First-principles data

Calculations on ScCoTe (#216) with DFT-PBEsol yield a formation energy from the elements of -0.87 eV/atom.
Calculations on TiSb2 (#140) with DFT (r2SCAN) yield a formation energy from the elements of -0.42 eV/atom.
Calculations on WRu (R-3m) with DFT-PBEsol yield a formation energy from the elements of 0.15 eV/atom.
Calculations on Hf2Ti2AlN3 (P63/mmc) with DFT (r2SCAN) yield a formation energy from the elements of -1.64 eV/atom.
With PET-OMAD-S+D3(BJ) (machine-learned potential), we obtain for Cd2AsI (#156) a formation energy from the elements of -0.22 eV/atom.
Calculations on tetragonal NaTaO3 (#127) with DFT-PBEsol yield a formation energy from the elements of -2.68 eV/atom. Experiment gives NaTaO3 (orthorhombic perovskite, Pnma) a formation enthalpy of -1378 kJ/mol (powder, 298 K, oxide melt solution calorimetry with thermochemical cycle).
Calculations on Pt2GeSi (#11) with DFT-PBEsol yield a formation energy from the elements of -0.62 eV/atom.
With r2SCAN+rVV10, we obtain for Th2SiGe (#26) a formation energy from the elements of -0.77 eV/atom.
With PET-MAD-S 1.6 (machine-learned potential), we obtain for In8AlGaAs10 (Pm) a formation energy from the elements of -0.39 eV/atom.
With DFT (r2SCAN), we obtain for MoWPt4NiSi5 (Pm) a formation energy from the elements of -0.45 eV/atom.
Calculations on PdCuGe4 (#166) with r2SCAN+rVV10 yield a formation energy from the elements of 0.02 eV/atom.
Calculations on Re2SbS2 (P21/m) with DFT-PBE yield a formation energy from the elements of -0.12 eV/atom.
Calculations on Sr2ZrMnO6 (#123) with DFT-PBE (remark: not the ground state) yield a formation energy from the elements of -2.75 eV/atom.
Calculations on NiAgIn4 (#97) with DFT-PBEsol yield a formation energy from the elements of -0.06 eV/atom.
With DFT-PBEsol, we obtain for Cs2TiCl4Br2 (Imm2) a formation energy from the elements of -1.84 eV/atom.
Calculations on Nb2Cd3Sb2P2 (#35) with LAK (remark: doubtful: it includes the strain energy of another functional's geometry) yield a formation energy from the elements of 0.04 eV/atom.
Calculations on PtPdTe4 (#14) with DFT-PBEsol yield a formation energy from the elements of -0.31 eV/atom.
With DFT-PBE, we obtain for Na4MgTe2BrCl (#107) a formation energy from the elements of -1.14 eV/atom.
Calculations on Ta4CN (#11) with DFT-PBEsol yield a formation energy from the elements of -0.81 eV/atom.
Calculations on SrCaIr3O8 (#160) with SevenNet-0 (machine-learned potential) yield a formation energy from the elements of -1.47 eV/atom.
Calculations on Nb2ZrTiO8 (#139) with MACE-MPA-0 (machine-learned potential) yield a formation energy from the elements of -2.81 eV/atom.
With PBE+D3(BJ), we obtain for TiBr4 (#13) a formation energy from the elements of -1.40 eV/atom. In experiments on TiBr4 (Pa-3), the formation enthalpy is -616.5 kJ/mol (powder, 298.15 K, calorimetry of the direct reaction of titanium with bromine).
Calculations on AgSnTeSe (#160) with DFT-PBE yield a formation energy from the elements of -0.22 eV/atom.
With PET-MAD-S 1.6 (machine-learned potential), we obtain for Li4RhH4 (I4/m) a formation energy from the elements of -0.44 eV/atom.